DFT results

Compound	Space group	Case	measured	Method	Remark	Result
NiAs-type CuSn	P6_3/mmc	-	a = 4.198, c = 5.096 Å (NiAs type)	PBEsol	-	cell parameter a 4.119 Å; lattice constant c 4.987 Å; density ρ 8.260 g cm⁻³; average nearest-neighbor distance 2.589 Å
zinc-blende BeTe	-	under 6 GPa pressure	BeTe (F-43m) at ambient pressure: density 5.09 g/cm³; BeTe (zincblende, F-43m) at ambient pressure: a = 5.59 Å	PBEsol	-	cell parameter a 5.457 Å; density ρ 5.584 g cm⁻³; average nearest-neighbor distance 2.363 Å; min. Be–1NN distance 2.363 Å; longest Be bond length in the first coordination shell 2.363 Å; ΔV/V0 -8.072 %
AuGeLa	P6_3mc	uniaxial [0001] strain of -0.8%	unstrained AuGeLa (P63mc): a = 4.462, c = 8.161 Å (diffraction)	r2SCAN	-	cell parameter a 4.499 Å; lattice constant c 8.149 Å; density ρ 9.496 g cm⁻³; average nearest-neighbor distance 2.804 Å; min. Ge–1NN distance 2.614 Å; longest Ge bond length in the first coordination shell 2.614 Å
Mg2Sb2Sr	C2/m	-	Mg2Sb2Sr (Al2CaSi2 type, P-3m1): density 4.2 g/cm³ (X-ray density)	PBEsol	-	cell parameter a 8.136 Å; cell length b 4.706 Å; lattice constant c 7.757 Å; density ρ 4.246 g cm⁻³; average nearest-neighbor distance 2.961 Å; mean Sr–neighbor distance (6 nearest neighbors) 3.354 Å
211 MAX phase AlCTi2	-	-	a = 3.04 Å (Cr2AlC type), density 4.11 g/cm³	PBEsol	-	cell parameter a 3.038 Å; lattice constant c 13.63 Å; density ρ 4.107 g cm⁻³; average nearest-neighbor distance 2.285 Å
rock-salt NbC	Fm-3m	at 6 GPa	NbC (face-centred cubic, Fm-3m) at ambient pressure: density 7.8 g/cm³; NbC (fcc, Fm-3m) at ambient pressure: a = 4.47 Å (298 K)	PBEsol	-	cell parameter a 4.421 Å; density ρ 8.062 g cm⁻³; average nearest-neighbor distance 2.211 Å; min. C–1NN distance 2.211 Å; longest C bond length in the first coordination shell 2.211 Å; ΔV/V0 -1.789 %
hcp Cd	P6_3/mmc	under 4 GPa pressure	Cd (P63/mmc) at ambient pressure: a = 2.98 Å; Cd (hcp, P63/mmc) at ambient pressure: density 8.7 g/cm³	r2SCAN	doubtful: the cell's symmetry or starting geometry may have kept it from a lower structure	cell parameter a 3.070 Å; lattice constant c 4.944 Å; density ρ 9.252 g cm⁻³; average nearest-neighbor distance 3.042 Å; min. Cd–1NN distance 3.042 Å; longest Cd bond length in the first coordination shell 3.070 Å
ClO3Rb	R3m	-	a = 6.09, c = 8.13 Å (G0_7 type), density 3.19 g/cm³ (given as specific gravity)	PBEsol	-	cell parameter a 6.009 Å; lattice constant c 8.283 Å; density ρ 3.249 g cm⁻³; average nearest-neighbor distance 1.807 Å
C	Fd-3m	at 16 GPa	C (diamond, Fd-3m) at ambient pressure: a = 3.56 Å (298 K), density 3.513 g/cm³ (theoretical density)	PBEsol	-	cell parameter a 3.514 Å; density ρ 3.676 g cm⁻³; average nearest-neighbor distance 1.522 Å; min. C–1NN distance 1.522 Å; longest C bond length in the first coordination shell 1.522 Å; ΔV/V0 -3.293 %
antifluorite Na2Se	Fm-3m	-	a = 6.823 Å (antifluorite), density 2.625 g/cm³ (C1)	PBEsol	-	cell parameter a 6.760 Å; density ρ 2.687 g cm⁻³; average nearest-neighbor distance 2.927 Å; min. Na–1NN distance 2.927 Å; longest Na bond length in the first coordination shell 2.927 Å
LiH	Fm-3m	-	a = 4.085 Å (rock salt, X-ray diffraction), density 0.78 g/cm³ (cubic, 298 K)	PBEsol	-	cell parameter a 3.974 Å; density ρ 0.841 g cm⁻³; average nearest-neighbor distance 1.987 Å; mean H–neighbor distance (6 nearest neighbors) 1.987 Å
Be	P6_3/mmc	under 10 GPa pressure	Be (HCP, P63/mmc) at ambient pressure: density 1.85 g/cm³ (298 K); Be (hcp, P63/mmc) at ambient pressure: a = 2.286, c = 3.583 Å (291 K)	PBEsol	-	cell parameter a 2.198 Å; lattice constant c 3.486 Å; density ρ 2.053 g cm⁻³; average nearest-neighbor distance 2.156 Å; min. Be–1NN distance 2.156 Å; longest Be bond length in the first coordination shell 2.198 Å
B1 CaSe	-	-	a = 5.91 Å (rocksalt), density 3.8 g/cm³ (cubic, 298 K)	PBEsol	-	cell parameter a 5.862 Å; density ρ 3.925 g cm⁻³; average nearest-neighbor distance 2.931 Å; min. Se–1NN distance 2.931 Å; longest Se bond length in the first coordination shell 2.931 Å
N3NbTa2	P-6m2	-	-	r2SCAN	-	cell parameter a 2.942 Å; lattice constant c 8.648 Å; density ρ 12.73 g cm⁻³; average nearest-neighbor distance 2.223 Å
half-Heusler ZrNiSn	F-43m	-	a = 6.11 Å (half-Heusler, MgAgAs type), density 7.81 g/cm³ (MgAgAs type, X-ray density, X-ray powder diffraction)	PBEsol	-	cell parameter a 6.070 Å; density ρ 7.978 g cm⁻³; average nearest-neighbor distance 2.628 Å; mean Zr–neighbor distance (4 nearest neighbors) 2.628 Å
Al	Fm-3m	biaxial ε∥ = +1.6%, (111) plane	unstrained Al (cubic, Fm-3m): density 2.7 g/cm³ (293 K); unstrained Al (fcc, Fm-3m): a = 4.05 Å (298 K, X-ray diffraction)	PBEsol	-	cell parameter a 4.041 Å; density ρ 2.716 g cm⁻³; average nearest-neighbor distance 2.831 Å; min. Al–1NN distance 2.831 Å; longest Al bond length in the first coordination shell 2.884 Å; ε⊥ (normal to the (111) plane) -1.207 %
L12 Pt3Sn	Pm-3m	-	a = 4 Å (L1_2)	PBEsol	-	cell parameter a 4.007 Å; density ρ 18.18 g cm⁻³; average nearest-neighbor distance 2.833 Å; min. Sn–1NN distance 2.833 Å; longest Sn bond length in the first coordination shell 2.833 Å
rock-salt BrNa	-	biaxial ε∥ = +3%, (111) plane	unstrained BrNa (cubic, Fm-3m): a = 5.96 Å (single crystal); unstrained BrNa (rock salt, Fm-3m): density 3.203 g/cm³ (298 K, X-ray density)	r2SCAN	-	cell parameter a 6.003 Å; density ρ 3.165 g cm⁻³; average nearest-neighbor distance 3.002 Å; min. Na–1NN distance 3.002 Å; longest Na bond length in the first coordination shell 3.002 Å; ε⊥ (normal to the (111) plane) -2.482 %
GaHSnSr	P3m1	uniaxial [0001] strain of +4.5%	unstrained GaHSnSr (P3m1): a = 4.483, c = 5.191 Å (diffraction)	r2SCAN	-	cell parameter a 4.426 Å; lattice constant c 5.396 Å; density ρ 5.025 g cm⁻³; average nearest-neighbor distance 2.184 Å; min. Sr–1NN distance 2.589 Å; longest Sr bond length in the first coordination shell 2.589 Å
CSi	P3m1	-	CSi (α, P63mc): density 3.18 g/cm³ (single crystal, whisker)	PBEsol	-	cell parameter a 3.083 Å; lattice constant c 7.836 Å; density ρ 3.096 g cm⁻³; average nearest-neighbor distance 1.797 Å; min. Si–1NN distance 1.886 Å; longest Si bond length in the first coordination shell 1.903 Å
B2 TiRu	Pm-3m	at 3 GPa	TiRu (CsCl type, Pm-3m) at ambient pressure: a = 3.06 Å	PBEsol	-	cell parameter a 3.034 Å; density ρ 8.860 g cm⁻³; average nearest-neighbor distance 2.627 Å; min. Ti–1NN distance 2.627 Å; longest Ti bond length in the first coordination shell 2.627 Å; ΔV/V0 -1.242 %
delafossite AgInO2	-	-	a = 3.277, c = 18.887 Å (3-layer polytype, powder XRD)	PBEsol	-	cell parameter a 3.286 Å; lattice constant c 18.82 Å; density ρ 7.213 g cm⁻³; average nearest-neighbor distance 2.090 Å; min. Ag–1NN distance 2.059 Å; longest Ag bond length in the first coordination shell 2.059 Å
Al3CuNi	P3m1	-	-	PBEsol	-	cell parameter a 4.061 Å; lattice constant c 4.881 Å; density ρ 4.840 g cm⁻³; average nearest-neighbor distance 2.424 Å
STeZn2	P3m1	-	-	PBEsol	-	cell parameter a 4.036 Å; lattice constant c 6.644 Å; density ρ 5.146 g cm⁻³; average nearest-neighbor distance 2.399 Å; min. Te–1NN distance 2.561 Å; longest Te bond length in the first coordination shell 2.631 Å